Computed values

Task: estimate the LDA (VWN) result for MnFePt2 in I-4m2.
Answer: density of states within about 0.2 eV of the Fermi level 0.801 states/eV per atom, mean Fermi velocity 2.912 10⁵ m/s, spin polarisation near the Fermi level 56.54 % and largest spin moment on one atom 3.372 μB

Q: What does PBEsol give for Ga3AlN4 in Pm ((001) plane strained biaxially by +2%)?
A: The longest distance from Ga to its first shell of neighbours is 1.990 Å and the strain normal to the (001) plane is -1.222 %.

Task: estimate the PBE+SOC result for SiGe in P63/mmc (remark: doubtful: it includes the strain energy of another functional's geometry).
Answer: formation energy 0.36 eV per atom

Q: What does PBE+D3(BJ) give for TiTaTe4 in P-3m1 (-3% uniaxial deformation along [11-20])?
A: The lattice constant a is 3.655 Å, the lattice constant c is 13.09 Å, the density is 8.264 g/cm³, the mean distance to the nearest neighbour is 2.753 Å, the shortest distance from Te to its first shell of neighbours is 2.727 Å and the longest distance from Te to its first shell of neighbours is 2.791 Å.

Q: What does PBE+D3(BJ) give for V2S2SeTe in P3m1 (at the lattice parameters of Mo2S2SeTe)?
A: The magnetic moment is 0.30 μB per atom.

Task: estimate the MACE-MPA-0 (machine-learned potential) result for Sc3Zn2InO8 in Cm.
Answer: bulk modulus 140 GPa

Task: estimate the PBE+U result for Gd5Ni2Al2 in Pbam.
Answer: lattice constant a 7.142 Å, lattice constant b 14.25 Å and lattice constant c 4.170 Å

Task: estimate the vdW-DF-cx result for WNb in Pm-3m (P = 4 GPa).
Answer: density of states within about 0.2 eV of the Fermi level 0.576 states/eV per atom and mean Fermi velocity 8.327 10⁵ m/s

Q: What does LDA give for InAlNSb in R3m (P = 4 GPa)?
A: The density of states within about 0.2 eV of the Fermi level is 0.213 states/eV per atom.

Task: estimate the PET-OMat-S (machine-learned potential) result for Ir2Pt2GeSi in P3m1.
Answer: formation energy -0.32 eV per atom

Task: estimate the PBEsol result for VNiSi in F-43m.
Answer: bulk modulus 184 GPa

Task: estimate the CHGNet 0.3.0 (machine-learned potential) result for Ti in Fm-3m.
Answer: bulk modulus 84 GPa
In experiments on Ti (α (hcp), P63/mmc), the bulk modulus is 105.1 GPa.

Task: estimate the MACE-MPA-0 (machine-learned potential) result for β-Si3N4 in P63/m (+2.4% biaxial strain in the (0001) plane).
Answer: energy relative to the unstrained cell 19.49 meV/atom and mean in-plane stress, positive in tension 11.89 GPa

Task: estimate the PBE+D3(BJ) result for In2GaN2As in Imm2.
Answer: calculated band gap 0.00 eV

Task: estimate the PBE result for Nb2SiC in P4/mmm.
Answer: volume 14.2 Å³ per atom

Q: What does r2SCAN give for antifluorite Mg2Ge (P = 1.5 GPa)?
A: The lattice constant a is 6.299 Å, the density is 3.222 g/cm³, the mean distance to the nearest neighbour is 2.728 Å, the shortest distance from Mg to its first shell of neighbours is 2.728 Å, the longest distance from Mg to its first shell of neighbours is 2.728 Å and the change in volume is -2.545 %.
When Mg2Ge (CaF2 type, Fm-3m) at ambient pressure is measured, the density is 3.091 g/cm³ (X-ray). When Mg2Ge (Fm-3m) at ambient pressure is measured, a = 6.39 Å.

Q: What does HSE06 give for a 2D form of ZrPtS4 (uniaxial strain of +1.6% parallel to the shortest primitive vector)?
A: The electron affinity is 5.04 eV.

Q: What does PBEsol give for Sr2CaOsO6 in Fm-3m?
A: The magnetic moment is 0.16 μB per atom.

Q: What does LDA give for Zn4SeS3 in P-43m?
A: The calculated smallest direct gap is 2.014 eV.

Q: What does PBEsol give for MgZnSn2Sb4 in I-4?
A: The density is 5.165 g/cm³, the mean distance to the nearest neighbour is 2.705 Å, the lattice constant a is 6.391 Å, the lattice constant c is 12.82 Å and the mean distance from the Sn site to its 4 nearest neighbours is 2.829 Å.

Q: What does optB88-vdW give for L12 MgAg3 ((001) plane strained biaxially by +1%)?
A: The volume is 18.0 Å³ per atom.
Experimentally, unstrained MgAg3 (Pm-3m) has a volume of 17.34 Å³/atom (diffraction).

Q: What does PBEsol give for BaK2S2 in P-3m1 (+1% uniaxial strain along [11-20])?
A: The energy relative to the unstrained cell is 0.277 meV/atom and the uniaxial stress, positive in tension is 0.346 GPa.

Task: estimate the PBE0@PBE result for alpha-LiGaO2 in R-3m (+2.4% strain along [11-20], no Poisson relaxation).
Answer: calculated smallest direct gap 6.297 eV
Experiment gives unstrained LiGaO2 (Pna21) a band gap of 5.2 eV.

Q: What does SevenNet-l3i5 (machine-learned potential) give for SrHfCu10 in P6/mmm?
A: The bulk modulus is 110 GPa.

Q: What does PBE give for Tl2CO in P3m1 (on the lattice of In2CO)?
A: The mean distance to the nearest neighbour is 2.214 Å and the mean distance from the Tl site to its 4 nearest neighbours is 2.235 Å.

Q: What does PBE+D3(BJ) give for HfZrS4 in P-3m1 (at the lattice parameters of HfTiS4)?
A: The lowest optical phonon at the zone centre (negative if imaginary) is 38.22 cm⁻¹.

Task: estimate the r2SCAN result for TaWC in P3m1.
Answer: lowest optical phonon at the zone centre (negative if imaginary) 137.8 cm⁻¹

Task: estimate the HSE06@PBE result for GaAl2N3 in Immm (+2% biaxial strain in the (001) plane).
Answer: calculated smallest direct gap 3.817 eV
As measured, GaAl2N3 (alloy, P63mc) has a band gap of 4.87 eV (film, optical transmittance and reflectance).

Task: estimate the HSE06@PBE result for BaSrZr2O6 in P4/mmm (strained +3.6% in shear between [100] and [001]).
Answer: calculated band gap 4.92 eV

Q: What does GFN1-xTB (tight binding) give for WMo3S6Se2 in Pm (remark: doubtful: it relaxed to a cell whose proportions differ from the given one's by over 8%)?
A: The volume is 18.0 Å³ per atom.

Q: What does PBE give for RuCoNi2Si8 in Cmmm ((001) plane strained biaxially by +1.5%)?
A: The longest distance from Si to its first shell of neighbours is 3.027 Å and the strain normal to the (001) plane is -1.569 %.

Q: What does PBEsol give for Ti4NiP in P4/mcc (+1.5% biaxial strain in the (100) plane)?
A: The volume is 14.5 Å³ per atom.